Ni3Sn2S2 (R-3m): theory against experiment

Density. Calculations give 6.72 g/cm³ with PBE. Measurements give 6.97 g/cm³ (rhombohedral, calculated from X-ray cell).

Band gap. Calculations give 0.00 eV with AM05, 0.00 eV with HSE06, 0.00 eV with PBE and 0.00 eV with RPBE. In the lab it is 0 eV (metallic, no gap).

Lattice constant c. Calculations give 13.21 Å with PBE. In the lab it is 13.192 Å (shandite, rhombohedral, 293 K, hexagonal setting, powder XRD), 13.196 Å (powder X-ray diffraction) and 13.169 Å (diffraction).